First-principles data

When a NaFeH3(11-20) slab (P63/mmc, No. 194) (10.0 Å thick film) is calculated with TASK (remark: doubtful), the work function φ is 2.59 eV.
When Nb3Mo3Al2C4 (P3m1, No. 156) is calculated with r2SCAN meta-GGA, the a-axis length is 3.076 Å and the length of lattice vector c is 18.92 Å.
When In substituting for Al in Y4AlS3 (Cmmm) (1 in 4) is calculated with DFT (PBEsol), the density of states N(E) averaged over approximately EF ± 0.4 eV is 0.391 states/eV per atom.
When V_In⁰ in RhPd2In4 (I4/mmm, No. 139) (periodic cell with 28 atoms) is calculated with r2SCAN meta-GGA, the density of states N(E) averaged over approximately EF ± 0.4 eV is 0.445 states/eV per atom.
We ran BEEF-vdW on a Sr3Cu2Ga7(100) slab (C2/m, No. 12) (13.7 Å thick film) (remark: doubtful) and found that its density of states N(E) averaged over approximately EF ± 0.2 eV is 0.397 states/eV per atom.
We ran HISS on a Li2MnTeO6(100) slab (C2, No. 5) (4.7 Å thick film) and found that its maximum local spin moment is 2.572 μ_B.
When Sn_Zn⁰ in a sheet of SnZnSeTe (periodic cell with 36 atoms) is calculated with SOGGA (remark: doubtful), the E_vac − E_CBM is 4.70 eV.
When V_Rh⁰ in Fe4RhPt (F-43m, No. 216) (24-atom cell, chemical potentials of the pure elements) is calculated with DFT (PBEsol), the E_form is 2.65 eV.
When Nb substituting for V in Sr2V2O7 (C2/m) (1 in 6) is calculated with r2SCAN+rVV10, the substitutional energy is -0.45 eV.
When a freestanding sheet of VTeI (P21/m, No. 11) (2 ML) is calculated with HSE06+D3, the E_vac − E_CBM is 4.56 eV.
When Cu_Ta in A15 Ta3Sn (substituted fraction x = 1/24) is calculated with HSEsol, the density of states N(E) averaged over approximately EF ± 0.4 eV is 0.618 states/eV per atom.
We ran vdW-DF-cx on Zr2Ti4NbN7 (R-3m, No. 166) and found that its density of states N(E) averaged over approximately EF ± 0.4 eV is 0.407 states/eV per atom.
We ran HSE06 hybrid DFT on Rh_i⁰ in CdRhF6 (R-3, No. 148) (32-atom cell, chemical potentials of the pure elements) (remark: doubtful: it includes the strain energy of another functional's geometry) and found that its E_form is -1.80 eV.
We ran HISS on a Si(010) slab (C2/m, No. 12) (7.7 Å slab, dangling bonds saturated with H) and found that its calculated bandgap is 3.23 eV. Experimentally, bulk Si (diamond cubic, Fd-3m) has a band gap of 1.12 eV (300 K, absorptance spectroscopy with Tauc analysis).
When a LaYBi(001) slab (I4/mmm, No. 139) (8.9 Å thick film) is calculated with HSE06 hybrid DFT, the work function φ is 2.58 eV.
When the (010) surface of FePd2Ni6 (C2/m) (5.3 Å film) is calculated with HSE06 hybrid DFT (remark: doubtful: it includes the strain energy of another functional's geometry), the specific surface energy is 1.58 J/m^2.